[evGW0@r2SCAN] V2MoO8 in Cmm2, -2.25% strain along the [010] axis, no transverse cell relaxation: calculated bandgap energy = 2.57 eV
[SCAN] HfRuI6 in P-31m: conduction-band effective mass = 1.21 m_0
[SOGGA] LaRu2BGe2 in P4/mmm (remark: doubtful: the average over energy may be far from the value at the Fermi level itself, and can even change the other way): mean density of states in a window of roughly ±0.2 eV centred on EF = 0.472 states/eV per atom
[HSE06 hybrid DFT] FeCuS in P4/nmm: mean density of states in a window of roughly ±0.2 eV centred on EF = 0.273 states/eV per atom, VRH shear modulus G = 29.54 GPa, Young's modulus E in the Hill approximation = 74.03 GPa, c11 = 247.2 GPa, c12 = 39.04 GPa, c13 = 13.03 GPa
[sX-LDA] Bi4P2S3 in P-3m1, using the Bi4As2S3 cell parameters: calculated bandgap energy = 0.71 eV
[r2SCAN+D3(BJ)] Mg4AsPN6 in Cm: conduction-band effective mass = 0.35 m_0
[r2SCAN meta-GGA] rhombohedral Ni3S2 (remark: without LO-TO splitting): maximum zone-center phonon frequency (no LO-TO splitting) = 357 cm^-1; vs experiment: highest zone-centre phonon 351 cm⁻¹ (Raman)
[r2SCAN meta-GGA] Ruddlesden–Popper Sr3Ti2O7 in I4/mmm, shear strain of +0.75% between the [100] and [001] directions: static relative permittivity = 128.4; vs experiment: unstrained Sr3Ti2O7 (Ruddlesden-Popper n=2, I4/mmm): static permittivity 57.9 (ceramic, 300 K, dielectric measurement)